Simulation summary

BaLu2O4 (Fd-3m) | PET-OMat-S (machine-learned potential) | volume: 17 Å³/atom
GeSi$_{3}$ (#12) | r2SCAN+rVV10 | volume: 21 Å³/atom
Ga$_{2}$Se$_{2}$Te (#166), (0001) plane strained biaxially by +0.5% | r2SCAN+rVV10 | volume: 24 Å³/atom [experiment: unstrained Ga2Se2Te (I41md): volume 28.26 Å³/atom (diffraction)]
NbGe2 (I4/mmm) | DFT-LDA | volume: 16 Å³/atom
HfSnS$_{2}$Te$_{2}$ (#156) | HSE06+D3(BJ) | volume: 26 Å³/atom
MgCd$_{3}$Se$_{4}$ (#215) | MACE-MPA-0 (machine-learned potential) | volume: 29 Å³/atom
dititanium trisulfide (Ti$_{2}$S$_{3}$) (#166) | rVV10 (remark: doubtful: it relaxed to a cell whose proportions differ from the given one's by over 8%) | volume: 18 Å³/atom
TaV$_{2}$Mo$_{5}$ (#139) | r2SCAN meta-GGA | volume: 15 Å³/atom
Au$_{2}$ZnSiS$_{4}$ (#82) | GGA-PBEsol | volume: 20 Å³/atom
ZnGaAlS$_{2}$O$_{2}$ (#5), (001) plane strained biaxially by -1% | MACE-MPA-0 (machine-learned potential) | volume: 17 Å³/atom
HfMoN$_{2}$ (#187) | GGA-PBEsol | volume: 12 Å³/atom
NiAuIn (#74), uniaxial strain ε = +1% along [010] | HISS+SOC | volume: 18 Å³/atom